Al4Se3S (Pm)
functional: PBE0@PBE
calculated min. direct gap: 2.560 eV

TlSbO3 (R-3), lattice fixed to that of KSbO3
functional: PBEsol
effective mass of electrons: 1.27 mₑ

rock-salt hafnium(IV) carbide
functional: PBEsol
average volume per atom: 12 Å³/atom

KLaTi2O6 (Amm2)
functional: LAK
remark: doubtful: it includes the strain energy of another functional's geometry
formation energy per atom: -3.4 eV/atom

Pb3ZrTi2O9 (P4mm)
functional: PBEsol
remark: doubtful: it relaxed to a cell whose proportions differ from the given one's by over 8%
average volume per atom: 13 Å³/atom

InSbPAs (Pmm2)
functional: PBE
average volume per atom: 24 Å³/atom

Al3As2Sb (C2221)
functional: PET-OMat-S+D3(BJ) (machine-learned potential)
average volume per atom: 25 Å³/atom

stannite Cu2HgSnS4
functional: WC
formation energy per atom: -0.4 eV/atom

W2MoGe2Si4 (Cm), -4.5% axial strain in the [010] direction
functional: PBEsol
d_max from Ge to its first coordination shell: 2.697 angstrom
average lateral strain: 1.085 %

CoCuTe4 (P21/c), (001) in-plane biaxial strain of +3%
functional: LDA
density of states within about 0.4 eV of the Fermi energy: 0.454 states/eV per atom
elastic strain energy: 22.02 meV per atom
average in-plane stress (σxx + σyy)/2 (tensile > 0): 5.211 GPa

zinc-blende AlAs (F-43m)
functional: GW (G₀W₀@PBE)
calculated min. direct gap: 2.709 eV
experiment: smallest direct gap = 2.9 eV (300 K)

CsEuGa4H4 (P2/m)
functional: r2SCAN
remark: doubtful: it includes the strain energy of another functional's geometry
formation energy per atom: -0.3 eV/atom

BaAgAs (P63/mmc)
functional: PBE+D3(BJ)
average volume per atom: 27 Å³/atom
experiment: volume = 27.32 Å³/atom (diffraction)

LiScS2 (P3m1)
functional: CHGNet 0.3.0+D3(BJ) (machine-learned potential)
average volume per atom: 20 Å³/atom

MgPbZr2S6 (Pmm2)
functional: r2SCAN
remark: doubtful
effective mass of electrons: 0.78 mₑ

CdZnSnO4 (Imma)
functional: PBEsol
volumetric mass density: 6.669 g/cm³
⟨dNN⟩: 2.055 angstrom
length of lattice vector a: 6.172 angstrom
lattice constant b: 6.414 angstrom
unit-cell parameter c: 9.070 angstrom
avg. NN distance at the Sn site (6 neighbors): 2.113 angstrom

Pb2Zn3SeTe4 (Imm2)
functional: PET-MAD-S 1.6 (machine-learned potential)
remark: without LO-TO splitting
maximum zone-center phonon frequency (no LO-TO splitting): 195 1/cm

aluminium nitride
functional: r2SCANh
calculated min. direct gap: 5.528 eV
experiment: band gap = 6.2 eV (2H, direct)

BaNCTeCl (P21/m), (100) in-plane biaxial strain of +2.4%
functional: PW91
effective mass of electrons: 1.59 mₑ

HfZrTi2O8 (C222), (001) in-plane biaxial strain of +4.5%
functional: PW91
remark: doubtful
effective mass of electrons: 0.90 mₑ

HfPtS2Se2 (P2/m)
functional: PBE+D3(BJ)
remark: doubtful: the gap is so narrow that the bands may be inverted
effective mass of electrons: 0.26 mₑ

Ca4Al2TaNbO12 (I4/mmm)
functional: PBEsol
calculated energy gap: 1.3 eV

SrPbHf2O6 (P4/mmm)
functional: LDA
remark: doubtful: it includes the strain energy of another functional's geometry
formation energy per atom: -3.2 eV/atom

IrCo (R-3m), -2.4% axial strain in the [0001] direction
functional: PBEsol
average lateral strain: 0.468 %

Ga3P2Sb (P2/m), lattice fixed to that of Ga3As2Sb
functional: LDA (VWN)
density of states within about 0.4 eV of the Fermi energy: 0.511 states/eV per atom

boron nitride (P-6m2)
functional: HSE06
calculated energy gap: 5.7 eV
experiment: optical gap = 6.04 eV (deep-UV cryogenic micro-photoluminescence of the exciton)

rooseveltite (bismuth orthoarsenate)
functional: r2SCAN
average volume per atom: 14 Å³/atom
experiment: volume = 13.35 Å³/atom (diffraction)

cubic SrMoO3 (Pm-3m)
functional: PBE
density of states within about 0.2 eV of the Fermi energy: 0.356 states/eV per atom

BaSrHfZrO6 (Pmmm), lattice fixed to that of BaCaHfZrO6
functional: HSE06@PBE
calculated min. direct gap: 5.358 eV

HfNbN2 (P-6m2)
functional: PBE
average volume per atom: 11 Å³/atom

Ta3Nb2N5 (Amm2)
functional: optB88-vdW
density of states within about 0.2 eV of the Fermi energy: 0.065 states/eV per atom

Pb2Si4CGe5 (P3m1), pressurized to 1.5 GPa
functional: r2SCAN+rVV10
change in cell volume: -2.733 %